Q: What does r²SCAN give for orthorhombic AgCNS (Pnnm) (-1% uniaxial strain along [001])?
A: The longest distance from C to its first shell of neighbours is 1.173 Å and the mean transverse strain is 0.261 %.

Q: What does r2SCAN+D4 give for C6H4BrNO (P21) (at 8 GPa)?
A: The mean electron mass is 3.16 m_e.

Q: What does r²SCAN give for InSiO3 (P-31m) (-3% uniaxial strain along [1-100], other dimensions held)?
A: The mean electron mass is 0.37 m_e.

Task: estimate the PBE0-1/3 result for AgSbO2 (Pma2).
Answer: calculated band gap 3.87 eV

Q: What does LDA give for RuRh3Al4 (P4/mmm)?
A: The lowest optical phonon at the zone centre (negative if imaginary) is 145.3 cm⁻¹.

Task: estimate the GGA-PBEsol result for NaFeF6 (R-3) (remark: without LO-TO splitting).
Answer: top optical phonon 671 cm-1

Task: estimate the HSE06 result for CdHg3MgTe5 (R3m).
Answer: calculated band gap 0.50 eV

In the lab, unstrained CdO (Fm-3m) shows a smallest direct gap of 2.2 eV.
Task: estimate the HSE03 result for rock-salt CdO (+2.25% uniaxial strain along [001]).
Answer: calculated smallest direct gap 1.831 eV

Task: estimate the GGA-PBEsol result for CoPdSi2 (P21).
Answer: lowest optical phonon at the zone centre (negative if imaginary) 103.5 cm⁻¹

Q: What does rMS-RPBEl give for ZrSnMoO6 (Cm)?
A: The net moment is 0.22 μB/atom.

Task: estimate the GGA-PBEsol result for Mn2Co5Pt (P4mm) (+3% biaxial strain in the (110) plane).
Answer: calculated band gap 0.00 eV

Q: What does HISS+SOC give for WCo2Zn (P4/mmm) (-1.6% biaxial strain in the (001) plane)?
A: The calculated band gap is 0.00 eV.

As measured, unstrained Cu2HgSnS4 (I-42m) has a band gap of 0.83 eV (powder, UV/Vis/NIR diffuse reflectance).
Task: estimate the GGA-PBEsol result for stannite Cu2HgSnS4 (-1% biaxial strain in the (001) plane).
Answer: calculated band gap 0.00 eV

Q: What does r2SCAN+D3(BJ)-ATM give for Ti3Te4 (R-3) (+2% biaxial strain in the (0001) plane)?
A: The calculated band gap is 0.00 eV.

Task: estimate the r²SCAN result for NbFe3 (Pm-3m).
Answer: net moment 1.20 μB/atom

Q: What does PET-MAD-S 1.6 (machine-learned potential) give for Cs2MgSnSe4 (I-42m)?
A: The volume is 33.4 Å³/atom.

Q: What does r²SCAN give for CrMo3C2N2 (P3m1)?
A: The bulk modulus is 362 GPa.

Q: What does r²SCAN give for MnFe2PtPd2 (C2/m)?
A: The energy of formation is -0.30 eV/atom.

Task: estimate the WC result for Ta2NbRu3 (P4/mmm) (at 20 GPa).
Answer: calculated band gap 0.00 eV

Task: estimate the HSE06 result for HfCoGa5 (P4/mmm).
Answer: calculated band gap 0.00 eV

Task: estimate the PET-MAD-S 1.6+D3(BJ) (machine-learned potential) result for SnGeS2Se2 (Cm) (+2% biaxial strain in the (100) plane).
Answer: volume 23.3 Å³/atom

Task: estimate the GGA-PBEsol result for SnGe2 (C2221).
Answer: elastic Debye temperature 275.8 K

Q: What does r2SCAN+D3(BJ) give for C6H8F4Hg2N2 (P-1)?
A: The energy of formation is -0.52 eV/atom.

Task: estimate the r²SCAN result for Ti3MoC4 (I4/mmm).
Answer: calculated band gap 0.00 eV

Q: What does GGA-PBEsol give for Ti4CdAg (Pmmn)?
A: The lowest optical phonon at the zone centre (negative if imaginary) is 70.17 cm⁻¹.

Q: What does r²SCAN give for Ta2Si (I4/mcm) (+1.6% uniaxial strain along [100])?
A: The volume is 16.1 Å³/atom.

Task: estimate the PBEsol+SOC result for L12 AlCo3 (+3% biaxial strain in the (001) plane).
Answer: net moment 0.94 μB/atom

Q: What does MACE-MPA-0 (machine-learned potential) give for Mg2HfGa (P4/mmm)?
A: The lowest optical phonon at the zone centre (negative if imaginary) is 118.7 cm⁻¹.

Q: What does r²SCAN give for Ta2NbN3 (P-6) (-1.5% biaxial strain in the (0001) plane)?
A: The strain normal to the (0001) plane is 0.766 %.

Q: What does r2SCAN+rVV10 give for SrAsH (R3m) (-0.75% biaxial strain in the (0001) plane)?
A: The volume is 21.9 Å³/atom.

Task: estimate the GGA-PBEsol result for CdSb2 (I4122).
Answer: density of states within about 0.2 eV of the Fermi level 0.135 states/eV per atom, shear modulus (Hill average) 14.34 GPa, Young's modulus (Hill average) 37.94 GPa, elastic constant C11 39.28 GPa, elastic constant C12 31.28 GPa and elastic constant C13 31.25 GPa

Task: estimate the r²SCAN result for Sn4Si7C (Pm) (-2% biaxial strain in the (010) plane).
Answer: volume 21.8 Å³/atom